Calculated properties

## Cu<sub>4</sub>ZnAl [C2/m], biaxially strained by +1.5% in the (100) plane
DFT (r2SCAN) results
remark: doubtful: it relaxed to a cell whose proportions differ from the given one's by over 8%
cell volume per atom: 12.4 Å³/atom

## Na<sub>2</sub>TeO<sub>3</sub> [P321]
DFT (PBEsol) results
cell volume per atom: 15.4 Å³/atom
observed: Na2TeO3 (P21/c): volume 14.67 Å³/atom (diffraction)

## HfSnS4 [I-4]
DFT (r2SCAN) results
cell volume per atom: 29.4 Å³/atom

## Hf<sub>3</sub>PtS<sub>7</sub>Te [R3m]
MACE-MPA-0 (machine-learned potential) results
cell volume per atom: 23.2 Å³/atom

## AgAl3As2Se2 [P-4m2]
r2SCAN+D4 results
cell volume per atom: 23.5 Å³/atom

## WSeTe [C2/m]
r2SCAN+D3(BJ) results
cell volume per atom: 23.8 Å³/atom

## InGa<sub>2</sub>B<sub>2</sub>As<sub>5</sub> [R3m]
r2SCAN+D3(BJ) results
cell volume per atom: 19.9 Å³/atom

## RaAlInTe<sub>4</sub> [I222], under uniaxial strain of -2.4% in the [100] direction
r2SCAN+rVV10 results
cell volume per atom: 37.4 Å³/atom

## ilmenite-type ZnMnO<sub>3</sub>
optPBE-vdW results
cell volume per atom: 10.1 Å³/atom

## VPd<sub>3</sub> [Pm-3m]
DFT (PBEsol) results
cell volume per atom: 14.1 Å³/atom
observed: VPd3 (I4/mmm): volume 14.34 Å³/atom (diffraction)

## Mg<sub>2</sub>ZrO<sub>4</sub> [Pbam]
SevenNet-l3i5 (machine-learned potential) results
cell volume per atom: 11.9 Å³/atom

## RuTi<sub>2</sub> [I4/mmm]
GAM results
cell volume per atom: 15.3 Å³/atom

## Sc<sub>6</sub>Co<sub>3</sub>NiZn<sub>2</sub> [I4mm]
PET-OMat-S (machine-learned potential) results
cell volume per atom: 16.5 Å³/atom

## Hf<sub>2</sub>TiPt<sub>9</sub> [P-3m1], biaxially strained by -2.25% in the (0001) plane
hybrid DFT (HSE06) results
cell volume per atom: 15.2 Å³/atom

## CdPtIn [F-43m]
hybrid DFT (HSE06) results
cell volume per atom: 21.9 Å³/atom

## Ti2Al [P63/mmc]
vdW-DF3-opt2 results
cell volume per atom: 16.3 Å³/atom

## In<sub>2</sub>S<sub>3</sub> [Imm2], under uniaxial strain of -1% in the [100] direction
DFT (r2SCAN) results
cell volume per atom: 26.6 Å³/atom
observed: unstrained In2S3 (R-3c): volume 21.83 Å³/atom (diffraction)

## Cd<sub>5</sub>PbSe<sub>4</sub>Te<sub>2</sub> [P3m1]
r2SCAN-L results
cell volume per atom: 32.9 Å³/atom

## Ta<sub>2</sub>Co<sub>3</sub>Ru<sub>3</sub> [Fmmm]
hybrid DFT (HSE06) results
cell volume per atom: 13.0 Å³/atom

## SrP<sub>2</sub>O<sub>6</sub> [P-31m]
DFT (PBEsol) results
cell volume per atom: 10.8 Å³/atom
observed: SrP2O6 (P21/c): volume 13.76 Å³/atom (diffraction)

## In<sub>4</sub>BP<sub>5</sub> [R3m]
DFT (PBEsol) results
cell volume per atom: 22.6 Å³/atom

## Ga<sub>3</sub>AlAsSbP<sub>2</sub> [Pmm2]
AM05 results
cell volume per atom: 22.8 Å³/atom

## Al2Si2O7 [C2/m]
MACE-MPA-0 (machine-learned potential) results
cell volume per atom: 10.1 Å³/atom

## VNb<sub>4</sub> [C2/m]
DFT (r2SCAN) results
cell volume per atom: 17.1 Å³/atom